Simulation summary

## MgHg₃Ti₂Se₈ in C2
PET-OMAD-S+D3(BJ) (machine-learned potential) results
lowest ω_opt(Γ) (< 0 if imaginary): 17.03 1/cm

## WTiC₂ in R3̄m
GGA-PBE results
average volume per atom: 10.3 Å^3/atom

## Li2MgSi2O6 in R-3
revPBE results
hole effective mass (harmonic mean over directions): 2.819 m_e

## ordered HgS₀.₇₅Se₀.₂₅ in R3̄m, at 1.5 gigapascals
WC results
DOS within ~0.2 eV of EF: 0.393 states/eV per atom

## BN in Fmm2
GGA-PBEsol results
calculated direct gap Eg,dir: 4.435 eV
observed: BN (hexagonal (layered), P63/mmc): smallest direct gap = 6.42 eV (film, 300 K, photocurrent excitation spectroscopy)

## SrCaRu₂O₆ in I4̄2m
r2SCAN+D3(BJ) results
magnetic moment per atom: 0.40 Bohr magnetons per atom

## β-tin Si in I4₁/amd, +1.5% [110] uniaxial strain
GGA-PBEsol results
average volume per atom: 15.1 Å^3/atom
observed: unstrained Si (Fd-3m): volume = 20.02 Å³/atom (298 K, diffraction)

## HfSiC₂ in R3m, +3% (0001) biaxial strain
SevenNet-l3i5+D3(BJ) (machine-learned potential) results
energy relative to the unstrained structure: 22.80 meV atom⁻¹
average in-plane normal stress (+ tensile, − compressive): 8.715 GPa

## BaSrZr2O6 in I-42m
GGA-PBEsol results
remark: doubtful
hole effective mass (harmonic mean over directions): 2.770 m_e

## ordered Ga₀.₇₅Al₀.₂₅N in P4̄3m, -2% (001) biaxial strain
GGA-PBEsol results
energy relative to the unstrained structure: 7.769 meV atom⁻¹
average in-plane normal stress (+ tensile, − compressive): -5.657 GPa

## olivine LiMnPO₄
PBE+U results
average volume per atom: 11.2 Å^3/atom
observed: volume = 10.81 Å³/atom (diffraction)

## Cr₂PI in Pmn2₁, +2% [001] uniaxial strain
GGA-PBE results
magnetic moment per atom: 0.00 Bohr magnetons per atom

## Y₂GaN₃ in Cm
PET-OMAD-S (machine-learned potential) results
E_form: -1.19 eV/atom

## NaAgCl2 in P3m1
GGA-PBE results
average volume per atom: 22.6 Å^3/atom

## Ba2NbSnO6 in P4/mmm
LDA results
remark: doubtful
DOS within ~0.2 eV of EF: 0.251 states/eV per atom

## MgInS₂I in P2/m
PBE+rVV10L results
hole effective mass (harmonic mean over directions): 0.489 m_e

## MoSn₂ in I4/mmm
r²SCAN results
lowest ω_opt(Γ) (< 0 if imaginary): 149.9 1/cm

## Cd₂AsBr in R3m
GGA-PBE results
average volume per atom: 33.1 Å^3/atom

## Ni₂AuSn in P4/mmm, +2.4% (001) biaxial strain
GGA-PBE results
cell length a: 4.234 Å
c-axis length: 3.364 Å
calculated density: 11.92 g/cc
average nearest-neighbor distance: 2.704 Å
shortest center-to-vertex distance in the Au coordination polyhedron: 2.704 Å
longest center-to-vertex distance in the Au coordination polyhedron: 2.994 Å

## wurtzite InN in P63mc, -1% biaxial strain in the (10-10) plane
GGA-PBE results
average volume per atom: 15.9 Å^3/atom
observed: unstrained InN (P63mc): volume = 15.39 Å³/atom (diffraction)

## HfZrTiN₃ in P3m1
GGA-PBE results
average volume per atom: 11.2 Å^3/atom

## GeBi2Sb2Te7 in P3m1, +2% biaxial strain in the (0001) plane, other dimensions held
rev-vdW-DF2 results
energy relative to the unstrained structure: 7.162 meV atom⁻¹
average in-plane normal stress (+ tensile, − compressive): 1.713 GPa

## AsP, ultrathin sheet, biaxial in-plane strain ε = +1.5%
GGA-PBEsol results
energy relative to the unstrained structure: 4.082 meV atom⁻¹
mean normal membrane stress (tension positive): 1.111 N/m

## Sc₃InAlN₅ in R3m
PET-OMat-S (machine-learned potential) results
average volume per atom: 11.2 Å^3/atom